First-principles data

Compound & Space group & Case & Method & Remark & Result & experiment \\
\hline
Cd5Te4Se(10-11) surface & P3m1 & - & r2SCAN+rVV10 & perhaps lowered by a distortion & surface energy per unit area 0.40 J/m² & - \\
vanadium germanide (V5Ge3) & I4/mcm & - & DFT (r2SCAN) & - & volume 13.9 Å^3/atom & V5Ge3 (P63/mcm): volume = 14.23 Å³/atom (diffraction) \\
cesium telluride (Cs2Te) & Fm-3m & - & r2SCAN+rVV10 & - & K_0 12 GPa & - \\
lithium bismuth telluride (Li2BiTe3) & P-1 & - & DFT (r2SCAN) & - & G 9 GPa; Young's modulus of elasticity 24 GPa & - \\
Hf2Co17 & R-3m & (10-10) surface & DFT (r2SCAN) & - & surface energy per unit area 2.37 J/m² & - \\
intermetallic ScIn3 & I4/mmm & - & DFT (r2SCAN) & - & ΔE_f -0.36 eV/atom & - \\
lead scandium nitride (PbSc3N2) & P63/mmc & (10-10) surface & r2SCAN+rVV10 & - & workfunction 3.11 eV & - \\
Ga2GeS & I-42d & - & AFQMC on cohesion (with the RPA's size correction) & - & cohesive energy from auxiliary-field quantum Monte Carlo 3.61 eV/atom; proportion of the cohesion energy arising from correlation effects 44 % & - \\
potassium mercury tin telluride (K2HgSnTe4) & I-42m & - & AFQMC on cohesion (against r2SCAN) & - & cohesive energy correction ΔE_coh from AFQMC 0.07 eV/atom & - \\
tetragonal KN3 & - & - & DFT (r2SCAN) & - & mass per unit volume 2.06 g/cc; decomposition energy (negative if stable) -30 meV per atom; cohesion energy 4.00 eV/atom & density = 2.038 g/cm³ \\
iron tantalum sulfide (FeTa2S6) & P-31m & - & DFT (r2SCAN) & - & G 49 GPa; Young's modulus of elasticity 120 GPa & - \\
strontium cobalt nitride (SrCoN) & P42/mmc & - & DFT (r2SCAN) & - & volume 16.9 Å^3/atom & - \\
Ba2MgF6 & I4/mmm & - & AFQMC on cohesion (with the RPA's size correction) & - & cohesive energy from auxiliary-field quantum Monte Carlo 5.227 eV/atom; proportion of the cohesion energy arising from correlation effects 24 % & - \\
Zn2GeS4 & I-42m & - & a calculation of effective masses (r2SCAN on HSE06's structure, without spin-orbit coupling) & - & magnitude of the exchange splitting of the valence band edge 0.00 eV & - \\
yavapaiite-type BaTi(PO4)2(001) surface & - & - & DFT (r2SCAN) & - & surface energy per unit area 0.73 J/m² & - \\
calcium nitride (Ca3N2) & C2/m & - & DFT (r2SCAN) & - & mass per unit volume 2.88 g/cc; decomposition energy (negative if stable) 39 meV per atom; cohesion energy 4.08 eV/atom & Ca3N2 (Ia-3): density = 2.63 g/cm³ (288 to 298 K) \\
Sr2ScGaO5 & Ima2 & - & DFT (r2SCAN) & - & volume 14.2 Å^3/atom & - \\
iron oxide (Fe21O23) & P1 & - & r2SCAN+U+rVV10 & - & volume 10.3 Å^3/atom & - \\
TeSe2 & C2 & - & diffusion Monte Carlo on cohesion (with LDA's fixed nodes) & - & diffusion Monte Carlo cohesive energy 2.42 eV/atom & - \\
bismuth cobalt iron oxide (Bi2CoFeO6) & Cm & (010) surface & DFT (r2SCAN) & - & surface energy per unit area 0.97 J/m² & - \\
Cu2SnSe2S(110) surface & Cc & - & DFT (r2SCAN) & - & surface energy per unit area 0.37 J/m² & - \\
orthorhombic LaYO3(100) surface & Pnma & - & DFT (r2SCAN) & - & surface energy per unit area 1.11 J/m² & - \\
Ti4C3Sb & R-3m & - & DFT (r2SCAN) & the magnetic order is undecided & total magnetic moment per atom 0.07 μB/atom & - \\
CaSiN2 & Cmce & (010) surface & DFT (r2SCAN) & - & surface energy per unit area 0.78 J/m² & - \\